revTPSS gives monoclinic Fe3MnPt3Ni (space group P2/m, monoclinic) a magnetization M of 1.76 μB per atom. PBE+D3(BJ) predicts that orthorhombic strontium stannate (space group Imma, orthorhombic) (-0.75% biaxial strain in the (001) plane) has a total energy per atom referenced to zero strain of 1.227 meV per atom and an average in-plane normal stress (+ tensile, − compressive) of -1.923 GPa. r²SCAN gives hexagonal WRuP2Cl2 (space group P-6m2, hexagonal) a density of states within about 0.2 eV of the Fermi energy of 0.439 states/eV per atom. GGA-PBEsol predicts that cubic HfRh3 (space group Pm-3m, cubic) (at 20 GPa) has a density of states within about 0.2 eV of the Fermi energy of 0.762 states/eV per atom, an average electron speed at the Fermi level of 4.841 10⁵ m/s and a melting temperature of 2953 K. Measurements on HfRh3 (Pm-3m) at ambient pressure find a melting point of 2278 K (quoted from Okamoto's review of the experimental Hf-Rh phase diagram). MEAM (force field) gives titanium nitride (+0.75% biaxial strain in the (001) plane) a volume per atom of 9.7 Å³ per atom. In the lab, unstrained TiN (Fm-3m) shows a volume of 9.49 Å³/atom (diffraction). GGA-PBEsol gives hexagonal K5AgS3 (space group P-62m, hexagonal) (+3% biaxial strain in the (0001) plane, other dimensions held) a total energy per atom referenced to zero strain of 9.355 meV per atom and an average in-plane normal stress (+ tensile, − compressive) of 1.474 GPa. GGA-PBEsol gives Pb3CdTe4 (space group Imma) an E_form of -0.33 eV/atom. GGA-PBE gives Mg2Cd2S3Se (space group Cmmm) a bulk elastic modulus of 71 GPa.